Calculations on ordered KCl0.5I0.5 [R-3m] with HSE06@PBE yield a computed smallest direct gap of 4.636 eV.
Calculations on ScSbO4 [I41/amd] (on the lattice of ScPO4) with GGA-PBEsol yield a computed smallest direct gap of 2.556 eV.
Calculations on ordered Mg0.5Zn0.5O [P3m1] with PBE0@PBE yield a computed smallest direct gap of 3.854 eV. Measurements on Mg0.5Zn0.5O (alloy, P63mc) find a band gap of 4.5 eV (film).
With HSE, we obtain for YSc4In3N8 [Pm] (+1% biaxial strain in the (001) plane) a computed smallest direct gap of 2.299 eV.
With HSE, we obtain for SrPbZr2O6 [P4/mmm] a computed smallest direct gap of 4.341 eV.
Calculations on 4H-ZnS (-1.6% biaxial strain in the (0001) plane) with HSE06@PBE yield a computed smallest direct gap of 3.218 eV. Experimentally, unstrained ZnS (4H, P63mc) has a band gap of 3.85 eV.
Calculations on ZnSiN2 [R3m] with PBEsol+D3(BJ) yield a computed smallest direct gap of 0.797 eV.
With AM05, we obtain for BaGa2As2 [P21/c] (+2.4% biaxial strain in the (001) plane, other dimensions held) a computed smallest direct gap of 1.268 eV.